Calculated properties

Q: What does HSE06@PBE give for triclinic ordered Sn₀.₂₅Ge₀.₂₅Si₀.₅O₂ [P1] ((001) plane strained biaxially by -2.4%)?
A: The computed E_gap is 4.99 eV.

Task: estimate the GGA-PBE result for cubic SnO₂ [Pa3̄] (under 8 GPa).
Answer: volume per atom 11.1 Å³/atom
Experimentally, SnO2 (P42/mnm) at ambient pressure has a volume of 11.91 Å³/atom (diffraction).

Q: What does GGA-PBE give for orthorhombic MgZn₂O₃ [Imm2] ((001) plane strained biaxially by +2%)?
A: The E_strained − E_unstrained is 2.859 meV/atom and the avg. in-plane stress (+ = tension) is 1.836 GPa.

Q: What does PET-MAD-S 1.6 (machine-learned potential) give for rhombohedral ordered Rb₂S₀.₅Te₀.₅ [R3̄m]?
A: The formation energy is -1.21 eV/atom.

Q: What does Stillinger-Weber (force field) give for trigonal Hg₆SSe₃Te₂ [P3m1]?
A: The compression modulus is 49 GPa.

Q: What does PBEsol+U give for monoclinic CdCo₂O₃ [C2/m] ((001) plane strained biaxially by +2%)?
A: The maximum local spin moment is 2.694 Bohr magnetons.

Q: What does GW (G0W0@PBE) give for orthorhombic ordered Ge₀.₂₅Si₀.₇₅O₂ [Cmmm] ((001) plane strained biaxially by +3%)?
A: The computed min. direct gap is 6.204 eV.

Q: What does MACE-MPA-0 (machine-learned potential) give for monoclinic Mn₂SiMoO₇ [Cm]?
A: The compression modulus is 99 GPa.